Calculated properties

Crystal  Space group  System  Functional  Remark  net spin moment [μB/atom]  experiment
Ba3NiO4  R-3c  -0.5% biaxial strain in the (0001) plane  r²SCAN  -  0.2  -
orthorhombic Mn5CuGe2  Amm2  ε = -3% along [010], all other strain components zero  GGA-PBEsol  -  1.0  -
V4IrNi3  R-3m  at 4.5 GPa  r²SCAN  doubtful  0.3  -
orthorhombic Fe3SiO  Cmcm  -  HISS  -  1.9  -
epsilon carbide (Fe3C)  -  under biaxial strain of -0.75% in the (0001) plane  SCAN  -  1.7  unstrained Fe3C (cementite, Pnma): saturation moment per atom 1.2 μB (291 K, average per Fe atom at 18 C)
tetragonal FePt4Ni4  I4/mmm  -0.8% [100] uniaxial strain  vdW-DF2  -  0.7  -
hexagonal vanadium monoselenide (VSe)  P63/mmc  under biaxial strain of -2.4% in the (10-10) plane  DFT-LDA  not the ground state  1.2  -
cubic VFe3  Pm-3n  -  MS-B86bl  doubtful  1.3  -
MnPd2  Pnma  -  DFT-LDA  -  0.0  -
orthorhombic NdNiAl2  Cmcm  ε = +2% along [001], all other strain components zero  GGA-PBEsol  -  0.9  -
rhombohedral FeCl2F6  R-3  external pressure of 6 GPa  GGA-PBEsol  -  0.2  -
tetragonal BeMn3Te4  P-4m2  -  GGA-PBEsol  not the ground state  1.8  -
NiAu2  C2/m  at 4 GPa  r²SCAN  -  0.2  -
Co2PtNi3  P3m1  -  r²SCAN  -  1.0  -
cubic MnCo2Pb  Fm-3m  -1.5% [001] uniaxial strain  r²SCAN  -  1.4  -
NaMnAsO4  I-4  spins parallel  MS-PBEl  -  0.7  -
orthorhombic Co5Ni  Cmmm  +0.8% [100] uniaxial strain  HSEsol  -  1.7  -
spinel cadmium chromium sulfide  -  -  r²SCAN  -  0.9  saturation moment per atom 0.8286 μB (single crystal, 4.5 K, SQUID magnetometry at 1 T)
trigonal LaMnSbO6  P312  +2% biaxial strain in (0001), no Poisson relaxation  r²SCAN+rVV10  -  0.3  -
MnPd2PtNi4  P4/mmm  -  r²SCAN  -  1.0  -
D019 WCo3  -  +2.4% biaxial strain in (0001), no Poisson relaxation  MS-PBEl  -  0.4  -
tetragonal Mn2Fe3Co2Ni3  P4/mmm  -  HSE  -  2.2  -
triclinic NiCO5  P1  90° spin spiral  HSE  -  0.0  -
tetragonal UIr2Si2  P4/nmm  -  AM05  not the ground state  0.2  -